Computed values

AlN:Ga (50 cat%), layered hexagonal structure with the layers fixed flat, unstressed, disorder represented by a single Al₂₄Ga₂₄N₄₈ quasirandom cell; DFT-r2SCAN; lattice parameter a 3.297 Å; c-axis lattice constant 4.435 Å
Al₀.₇₅Sc₀.₂₅N:La (16.7 cat%), layered hexagonal structure with the layers fixed flat, in-plane cell vectors of the wurtzite phase's (0001) plane scaled by +2% biaxial strain, one special quasi-random Al₂₈Sc₁₂La₈N₄₈ cell; DFT-r2SCAN (remark: not checked against measurements); lattice parameter a 3.437 Å; c-axis lattice constant 4.791 Å
Cu3Au-type HfRh₃; DFT-PBEsol; lattice parameter a 3.895 Å [experimental value: a = 3.911 Å (Cu3Au type)]
perovskite SrTiO₃:Zr (2 Zr_Ti per 8 f.u.), one SQS supercell, zero stress, Cc symmetry, apc ≤ bpc ≤ cpc; DFT-PBEsol (remark: not checked against measurements); lattice parameter a 3.943 Å; unit cell parameter b 3.943 Å; c lattice parameter 3.960 Å; V per formula unit 61.56 Å3; average bond angle at anions shared by neighboring octahedra 164.9 degrees; maximum deviation of the cell angles from 90° 0.2 degrees
polar orthorhombic (Pca21) Hf₀.₅Zr₀.₅O₂ with Sn on 12.5% of the cation sites, unstressed, disorder represented by a single Hf₁₄Zr₁₄Sn₄O₆₄ quasirandom cell; DFT (LDA) (remark: not checked against measurements); lattice parameter a 5.206 Å; b-axis lattice parameter 4.994 Å; c-axis lattice constant 5.020 Å
BaPtSn3 [I4mm]; DFT-r2SCAN; lattice parameter a 4.932 Å; c lattice constant 11.162 Å [experimental value: a = 4.85 Å (single crystal, single-crystal X-ray diffraction)]
TiO₂ in the rutile structure with Ti partially replaced by B and Ta (1 and 1, respectively, in 8 formula units), lowest-energy configuration found, relaxed to zero stress, space group P1, parent rutile axes with a ≤ b; DFT-PBEsol (remark: not checked against measurements); lattice parameter a 4.612 Å; unit cell parameter b 4.712 Å; c lattice parameter 2.912 Å; V per formula unit 31.64 Å3; maximum deviation of the cell angles from 90° 0.6 degrees
wurtzite GaN containing 8.33 at.% indium relative to total cations, (0001) film, -3% biaxial strain, one Ga₄₄In₄N₄₈ SQS; r2SCAN+rVV10 (remark: not checked against measurements); lattice parameter a 3.111 Å; c-axis lattice constant 5.300 Å
Hf-doped rocksalt GaN with Hf on 18.8% of cation sites and charge-compensating cation vacancies on 6.25%, unstressed, disorder represented by a single Ga₃₆Hf₉N₄₈ quasirandom cell; DFT-PBEsol (remark: not checked against measurements); lattice parameter a 4.314 Å
B2 YRh [Pm3̄m]; RPBE; lattice parameter a 3.464 Å [experimental value: a = 3.41 Å (CsCl type, 298 K)]
MgO; DFT-PBEsol; lattice parameter a 4.208 Å [experimental value: a = 4.211 Å (NaCl type)]
beryllium-doped HfO₂ in the polar Pca2_1 phase, Be on 3.12% of cation sites with compensating V_O on 1.56% of O sites, (111) film, +2% biaxial strain, one Hf₃₁BeO₆₃ SQS; DFT-PBEsol (remark: not checked against measurements); lattice parameter a 5.275 Å; b-axis lattice parameter 5.077 Å; c-axis lattice constant 5.057 Å
AlN:Gd (4.17 cat%), layered hexagonal structure with the layers fixed flat, unstressed, disorder represented by a single Al₄₆Gd₂N₄₈ quasirandom cell; r2SCAN+rVV10 (remark: not checked against measurements); lattice parameter a 3.320 Å; c-axis lattice constant 4.204 Å
tetragonal Hf₂Pd [I4/mmm]; RPBE; lattice parameter a 3.307 Å; c lattice constant 11.037 Å [experimental value: a = 3.251, c = 11.061 Å (X-ray powder diffraction)]
GaN in the zinc blende structure with compensating vacancy concentrations of 4.17% on the cation sublattice and 4.17% on the nitrogen sublattice, no external stress, supercell composition Ga₄₆N₄₆; DFT (LDA); lattice parameter a 4.470 Å
anatase TiO2 with 4 Hf for Ti in 8 formula units, one quasi-random cell, stress-free, space group P21, the ideal anatase cell's axes a ≤ b; r2SCAN+rVV10 (remark: not checked against measurements); lattice parameter a 3.883 Å; unit cell parameter b 3.883 Å; c lattice parameter 10.043 Å; V per formula unit 37.85 Å3; maximum deviation of the cell angles from 90° 0.2 degrees
orthorhombic LaPd [Cmcm], b > c > a; RPBE; lattice parameter a 4.026 Å; unit-cell parameter b 11.274 Å; c lattice constant 4.726 Å [experimental value: a = 3.947, b = 11.036, c = 4.663 Å (Guinier powder diffraction, on the paper's own axes)]
zincblende AlN with 8.33% Er cation substitution, unstressed, disorder represented by a single Al₄₄Er₄N₄₈ quasirandom cell; DFT (LDA) (remark: not checked against measurements); lattice parameter a 4.407 Å
perovskite BaTiO3 with 2 Ta for Ti and 1 Ba vacancy in 8 formula units, lowest arrangement found, stress-free, space group Cm, pseudocubic axes a ≤ b ≤ c; r2SCAN+rVV10 (remark: not checked against measurements); lattice parameter a 3.995 Å; unit cell parameter b 3.995 Å; c lattice parameter 4.025 Å; V per formula unit 64.25 Å3; average bond angle at anions shared by neighboring octahedra 173.4 degrees; maximum deviation of the cell angles from 90° 0.2 degrees
cubic LuPb₃ [Pm3̄m]; RPBE; lattice parameter a 4.937 Å [experimental value: a = 4.786 Å (powder, diffraction)]
Pca2_1 Hf₀.₅Zr₀.₅O₂:W with 6.25% W and 3.12% charge-compensating vacancies, both on the cation sublattice, unstressed, disorder represented by a single Zr₁₅Hf₁₄W₂O₆₄ quasirandom cell; DFT-r2SCAN (remark: not checked against measurements); lattice parameter a 5.277 Å; b-axis lattice parameter 5.031 Å; c-axis lattice constant 5.069 Å
Sr-Ti co-doped wurtzite AlN with 8.33% Sr and 8.33% Ti on the cation sites, unstressed, disorder represented by a single Al₄₀Sr₄Ti₄N₄₈ quasirandom cell; DFT-HSE06 (remark: not checked against measurements); lattice parameter a 3.193 Å; c-axis lattice constant 5.057 Å
MgRuSn4 [I4/mcm]; DFT-r2SCAN; lattice parameter a 6.782 Å; c lattice constant 11.297 Å [experimental value: a = 6.747, c = 11.181 Å (diffraction)]
layered hexagonal (held flat) AlN with B on 8.33% of the cation sites, with the dopants filling whole columns along c, stress-free, Al44B4N48 cell; r2SCAN+rVV10 (remark: not checked against measurements); lattice parameter a 3.218 Å; c-axis lattice constant 4.197 Å